When AgSe2Y (space group P-3m1) is calculated with PBEsol, the bulk modulus is 68 GPa, the shear modulus is 22 GPa and the Young's modulus is 60 GPa.

We ran r2SCAN on As4LaRu4Sr (space group C2/m) and found that its bulk modulus is 96 GPa, its shear modulus is 49 GPa and its Young's modulus is 126 GPa.

We ran r2SCAN on TiNbAl6 (space group P4/mmm) and found that its bulk modulus is 126 GPa, its shear modulus is 108 GPa and its Young's modulus is 251 GPa.

When beryllium metaphosphate (space group P61) is calculated with r2SCAN+rVV10, the bulk modulus is 25 GPa, the shear modulus is 29 GPa and the Young's modulus is 63 GPa.

When CsORb (space group P21/m) is calculated with r2SCAN, the bulk modulus is 22 GPa, the shear modulus is 7 GPa and the Young's modulus is 18 GPa.

We ran r2SCAN on cristobalite-like boron phosphate and found that its bulk modulus is 64 GPa, its shear modulus is 66 GPa and its Young's modulus is 148 GPa. As measured, BPO4 (I-4) has a bulk modulus of 56 GPa (powder, high-pressure X-ray diffraction).

We ran r2SCAN+U on O4Sr2V (space group I4/mmm) and found that its bulk modulus is 136 GPa, its shear modulus is 78 GPa and its Young's modulus is 196 GPa.

When Cu3I3PtTe2 (space group P3m1) is calculated with r2SCAN+rVV10, the bulk modulus is 33 GPa, the shear modulus is 16 GPa and the Young's modulus is 41 GPa.

We ran r2SCAN on AgAuLa (space group Imm2) and found that its bulk modulus is 68 GPa, its shear modulus is 15 GPa and its Young's modulus is 41 GPa.

We ran r2SCAN on Cu4InY (space group F-43m) and found that its bulk modulus is 116 GPa, its shear modulus is 57 GPa and its Young's modulus is 148 GPa.

We ran r2SCAN on orthorhombic beryllium silicon nitride (space group Pna21) and found that its bulk modulus is 236 GPa, its shear modulus is 188 GPa and its Young's modulus is 446 GPa.

When RhScSi2 (space group Pnma) is calculated with r2SCAN, the bulk modulus is 150 GPa, the shear modulus is 92 GPa and the Young's modulus is 229 GPa.

When BLiO4Zn2 (space group Pc) is calculated with PBEsol, the bulk modulus is 143 GPa, the shear modulus is 65 GPa and the Young's modulus is 170 GPa.

We ran r2SCAN+rVV10 on KOH·5H2O (space group Cmm2) and found that its bulk modulus is 24 GPa, its shear modulus is 13 GPa and its Young's modulus is 33 GPa.

When CIY (space group C2/m) is calculated with PBEsol, the bulk modulus is 21 GPa, the shear modulus is 12 GPa and the Young's modulus is 31 GPa. Measurements on CIY (C2/m) find a bulk modulus of 37 GPa (layered monoclinic C2/m, 300 K, neutron powder diffraction under pressure).

We ran r2SCAN on MoNaO6W (space group P4mm) and found that its bulk modulus is 232 GPa, its shear modulus is 120 GPa and its Young's modulus is 307 GPa.

We ran r2SCAN on FeH8Mg2Sr (space group P-3m1) and found that its bulk modulus is 58 GPa, its shear modulus is 48 GPa and its Young's modulus is 113 GPa.

We ran PBEsol on La8Ru3I4 (space group R-3m) and found that its bulk modulus is 41 GPa, its shear modulus is 20 GPa and its Young's modulus is 52 GPa.

We ran r2SCAN+U on NaMnPd2O6 (space group C2/m) and found that its bulk modulus is 60 GPa, its shear modulus is 34 GPa and its Young's modulus is 86 GPa.